In experiments on ZnY (Pm-3m), the volume is 22.56 Å³/atom (diffraction). When B2 ZnY [Pm-3m] is calculated with PET-OMAD-S (machine-learned potential), the volume is 21.8 Å³/atom.

When NiFe2S4 [Fd-3m] is calculated with PBEsol, the volume is 14.1 Å³/atom.

When Pt₂VPdGe₂Si₂ [Pm, no. 6] is calculated with PBEsol, the formation enthalpy is -0.48 eV per atom.

When TaCrCN [Pmm2, no. 25] is calculated with LDA, the electronic density of states near the Fermi level (within about 0.2 eV) is 0.209 states/eV per atom and the Fermi-surface average of vF is 3.069 10⁵ m/s.

When CoNi4Al5 [P4/mmm] is calculated with PBE, the electronic density of states near the Fermi level (within about 0.2 eV) is 0.479 states/eV per atom.

We ran LDA on the gallium yttrium nitride GaY₂N₃ [P3m1, no. 156] and found that its volume is 15.3 Å³/atom.

When unstrained CrN (Fm-3m) is measured, the volume is 8.92 Å³/atom (diffraction). When chromium(III) nitride [I4/mmm, no. 139] (+1.2% (100) biaxial strain) is calculated with PBEsol, the volume is 8.6 Å³/atom.

As measured, LiFeP (P4/nmm) has a = 3.692, c = 6.031 Å (anti-PbFCl structure). We ran r2SCAN on the lithium iron phosphide LiFeP [P4/nmm, no. 129] and found that its unit cell dimension a is 3.672 angstrom, its cell length c is 5.843 angstrom, its crystal density is 3.953 g/cc, its nearest-neighbor distance averaged over all atoms is 2.335 angstrom, its shortest Li–X distance (X in the first shell) is 2.628 angstrom and its maximum first-shell bond length around lithium is 2.732 angstrom.

When unstrained KLuS2 (R-3m) is measured, the volume is 24.61 Å³/atom (301 K, diffraction). When potassium lutetium sulfide [R3̄m, no. 166] (+1.5% (101̄0) biaxial strain) is calculated with PBEsol, the volume is 24.5 Å³/atom.

We ran LDA on Mg₂Pb₂SSeTe₂ [P4mm, no. 99] and found that its calculated bandgap is 0.00 eV.

When Al₃P₂As [P3m1, no. 156] is calculated with PBE+D3(BJ), the formation enthalpy is -0.52 eV per atom.

We ran MACE-MPA-0 (machine-learned potential) on intermetallic Co₂NiCu₂ [Imm2, no. 44] (remark: without LO-TO splitting) and found that its highest optical phonon frequency at Γ is 250 cm^-1.

We ran PBE on VSiC₂ [P3m1, no. 156] and found that its electronic density of states near the Fermi level (within about 0.2 eV) is 0.436 states/eV per atom, its isotropic shear modulus μ (Hill approximation) is 94.44 GPa, its VRH-averaged elastic modulus E is 245.7 GPa, its second-order elastic constant C11 is 370.4 GPa, its second-order elastic constant C12 is 118.7 GPa and its second-order elastic constant C13 is 126.5 GPa.

We ran PBE on the titanium molybdenum nitride TiMoN [C2, no. 5] and found that its electronic density of states near the Fermi level (within about 0.4 eV) is 0.645 states/eV per atom and its total energy with respect to the I4̄m2-ordered phase is -16.52 meV/atom.

When a sheet of NbS2 is calculated with CHGNet 0.3.0 (machine-learned potential) (remark: without LO-TO splitting), the highest optical phonon frequency at Γ is 307 cm^-1.

We ran PET-OMat-S (machine-learned potential) on Mn2HgPb [P4/mmm] (remark: not the ground state; without LO-TO splitting) and found that its highest optical phonon frequency at Γ is 131 cm^-1.

We ran MACE-MPA-0 (machine-learned potential) on GePdO₂ [P4/mmm, no. 123] and found that its volume is 12.4 Å³/atom.

We ran r2SCAN on PbSn4Te5 [I4/mmm] and found that its crystal density is 6.664 g/cc, its nearest-neighbor distance averaged over all atoms is 3.174 angstrom, its unit cell dimension a is 4.531 angstrom, its cell length c is 32.04 angstrom and its average of the 6 shortest interatomic distances from the Te site is 3.204 angstrom.

When the barium lead zirconium oxide BaPbZr₂O₆ [Pmm2, no. 25] is calculated with PET-OMat-S+D3(BJ) (machine-learned potential), the volume is 14.8 Å³/atom.

We ran PBEsol on the strontium calcium titanium oxide SrCaTi₂O₆ [I4̄2m, no. 121] (sheared by +4.5% between the [100] and [001] axes) (remark: doubtful) and found that its hole effective mass mh* harmonically averaged over directions is 2.220 m_0.

We ran PBE on hafnium(IV) silicate [R3̄m, no. 166] (-1.5% (0001) biaxial strain) and found that its electron band mass is 0.66 m_0.

We ran HSE06@PBE on beta-YPS [C2/m, no. 12] (-1% (100) biaxial strain) and found that its calculated smallest direct gap is 6.640 eV.

We ran PET-MAD-S 1.6 (machine-learned potential) on ordered Sn₀.₅Ge₀.₂₅Si₀.₂₅ [P4̄m2, no. 115] and found that its bulk elastic modulus is 54 GPa.

When the scandium indium yttrium nitride ScIn₂YN₄ [C2/m, no. 12] is calculated with revTPSS (remark: doubtful), the hole effective mass mh* harmonically averaged over directions is 0.412 m_0.

When intermetallic CoCu [Cmmm, no. 65] (P = 20 GPa) is calculated with PBEsol, the unit cell dimension a is 2.557 angstrom, the lattice parameter b is 3.912 angstrom, the cell length c is 4.028 angstrom, the crystal density is 10.09 g/cc, the nearest-neighbor distance averaged over all atoms is 2.337 angstrom and the shortest Cu–X distance (X in the first shell) is 2.337 angstrom.

Measurements on FePt (P4/mmm) find a net moment of 1.7 μB/atom. When L10 iron platinum [P4/mmm, no. 123] is calculated with optB88-vdW, the net magnetization is 1.65 μ_B/atom.

When intermetallic TiTaRu₂ [Fm3̄m, no. 225] is calculated with r2SCAN, the Fermi-surface average of vF is 3.588 10⁵ m/s.

When NaZnAs [P4/nmm] (+1.5% biaxial strain in the (001) plane) is calculated with r2SCAN, the calculated bandgap is 0.74 eV.

As measured, unstrained MnFeAs (Cu2Sb type, P4/nmm) has an ordered moment of 3.6 μB (for Mn, M(II) site, mainly Mn). When the manganese iron arsenide MnFeAs [P4/nmm, no. 129] (under uniaxial strain of +3% in the [110] direction) is calculated with PBE, the electronic density of states near the Fermi level (within about 0.4 eV) is 0.736 states/eV per atom, the largest single-site spin moment (m_max) is 3.343 μ_B, the strain energy Es is 7.005 meV/atom and the uniaxial normal stress (compression negative) is 4.923 GPa.

When Se [R-3m] (at 1 GPa) is calculated with PBE+D3(BJ) (remark: doubtful), the enthalpy with the P3221 phase taken as zero is 89.55 meV/atom.

When intermetallic Pr₃Co₃Ga [Cmcm, no. 63] is calculated with PBE, the formation enthalpy is -0.19 eV per atom.

We ran PET-OMat-S (machine-learned potential) on the bismuth titanium oxide BiTiO₃ [Pm3̄m, no. 221] and found that its isotropic shear modulus μ (Hill approximation) is 57.75 GPa, its VRH-averaged elastic modulus E is 156.4 GPa, its second-order elastic constant C11 is 286.0 GPa, its second-order elastic constant C12 is 126.0 GPa, its second-order elastic constant C44 is 46.32 GPa and its Poisson's ratio (Hill) is 0.355.